Calculated properties

Calculations on tetragonal Sn$_{2}$GeC in I$\bar{4}$2d with SevenNet-0 (machine-learned potential) yield a volume of 22.0 Å³/atom.
Calculations on thoreaulite (SnTa$_{2}$O$_{6}$) (-3% biaxial strain in the (010) plane) with r²SCAN yield a volume of 12.5 Å³/atom. When unstrained SnTa2O6 (Cc) is measured, the volume is 12.85 Å³/atom (diffraction).
With HSE, we obtain for hexagonal NiVSi in P6$_{3}$/mmc a density of states within about 0.2 eV of the Fermi level of 0.466 states/eV per atom, a shear modulus (Hill average) of 79.74 GPa, a Young's modulus (Hill average) of 214.1 GPa, an energy relative to the Pnma structure of 96.06 meV/atom, a Poisson's ratio (Hill average) of 0.342 and a longitudinal speed of sound in a polycrystal of 7.142 km/s.
Calculations on trigonal Co$_{8}$TiNb$_{2}$Ta in P3m1 with MACE-MPA-0 (machine-learned potential) yield a shear modulus (Hill average) of 64.20 GPa, a Young's modulus (Hill average) of 174.1 GPa, an elastic constant C11 of 313.8 GPa, an elastic constant C12 of 164.1 GPa, an elastic constant C13 of 147.8 GPa and an elastic constant C33 of 277.3 GPa.
With GGA-PBEsol, we obtain for Ta4Fe5Ge in P4/mmm a reflectance at 589 nm of 57.14 %, a refractive index at 589 nm of 4.141, an extinction coefficient at 589 nm of 3.495, a refractive index at 193 nm of 1.306 and an extinction coefficient at 193 nm of 2.919.
Calculations on tetragonal sodium lanthanum titanate in P4/mmm (on the lattice of NaLaSn2O6) with SCAN (remark: doubtful) yield a hole mass (harmonic mean over directions) of 1.550 m_e.
Calculations on BiSeCl in P21/m with HSE06+D3 yield a calculated smallest direct gap of 2.309 eV.
With optB88-vdW, we obtain for rutile tantalum dioxide in P4$_{2}$/mnm a density of states within about 0.2 eV of the Fermi level of 0.383 states/eV per atom.
Calculations on tetragonal Sr$_{4}$PBiO in I4mm with HSE yield a lattice constant a of 4.886 Å, a lattice constant c of 17.26 Å, a density of 4.889 g/cm³ and a mean distance to the nearest neighbour of 2.754 Å.
Calculations on Ni3Ga2Se2 in R-3m with vdW-DF-cx (remark: doubtful: it includes the strain energy of another functional's geometry) yield a formation energy of -0.24 eV/atom.
Calculations on hexagonal ordered Zr$_{1.5}$Ti$_{1.5}$Sn in P$\bar{6}$m2 with HSE (remark: doubtful: it includes the strain energy of another functional's geometry) yield a formation energy of -0.30 eV/atom.
Calculations on magnesium metasilicate post-perovskite in Cmcm (-1% biaxial strain in the (001) plane) with HSE yield a volume of 7.9 Å³/atom. Measurements on unstrained MgSiO3 (Pbca) find a volume of 10.41 Å³/atom (diffraction).
Calculations on orthorhombic In$_{2}$PtCe in Cmcm with MS0 yield a spin polarisation near the Fermi level of 27.40 % and a largest spin moment on one atom of 0.889 μB.
Calculations on tetragonal ordered CdSe$_{0.5}$Te$_{0.5}$ in P$\bar{4}$m2 (+3% uniaxial strain along [100], other dimensions held) with LDA yield an energy relative to the unstrained cell of 6.282 meV/atom and a uniaxial stress, positive in tension of 2.164 GPa.
Calculations on monoclinic C$_{20}$H$_{8}$S$_{2}$ in P2$_{1}$/c with rVV10 yield a calculated band gap of 1.82 eV.
Calculations on orthorhombic C$_{4}$H$_{6}$N$_{2}$Te$_{2}$Ge in Pmmn (at 1 GPa) with HSE06+D3(BJ) yield a calculated band gap of 3.20 eV.